{"compound": "trigonal Co6Zr20As21", "space_group": "P-3m1", "method": "r2SCAN meta-GGA", "theoretical bandgap [eV]": 0.00}
{"compound": "tetragonal PdIr4OsTa2", "space_group": "P4/mmm", "method": "r2SCAN meta-GGA", "theoretical bandgap [eV]": 0.00}
{"compound": "In4Se3S", "space_group": "P63mc", "method": "HSE06 hybrid DFT", "theoretical bandgap [eV]": 1.28}
{"compound": "orthorhombic Al2InN3", "space_group": "Cmc2_1", "method": "HSE06 hybrid DFT", "theoretical bandgap [eV]": 3.51}
{"compound": "Ba8Bi8AtCl39", "space_group": "P1", "method": "HSEsol", "theoretical bandgap [eV]": 2.89}
{"compound": "HoS", "space_group": "Fm-3m", "method": "HSE06 hybrid DFT", "remark": "4f levels left out", "theoretical bandgap [eV]": 0.00}
{"compound": "rhombohedral Tc4ZrGe2", "space_group": "R-3m", "method": "r2SCAN meta-GGA", "theoretical bandgap [eV]": 0.00}
{"compound": "rhombohedral RhAl3O6", "space_group": "R3", "method": "HSE06 hybrid DFT", "theoretical bandgap [eV]": 4.40}
{"compound": "SrBe3O4", "space_group": "P-62c", "method": "HSE06 hybrid DFT", "theoretical bandgap [eV]": 5.72}
{"compound": "cubic BeMn2W", "space_group": "Fm-3m", "method": "DFT (PBEsol)", "theoretical bandgap [eV]": 0.00}
{"compound": "monoclinic copper germanium sulfide", "space_group": "Cc", "method": "HSE06 hybrid DFT", "theoretical bandgap [eV]": 1.24, "lab value": "band gap = 1.59 eV (exciton photoluminescence)"}
{"compound": "tetragonal In5Cu4Nb", "space_group": "P4/mmm", "method": "r2SCAN meta-GGA", "theoretical bandgap [eV]": 0.00}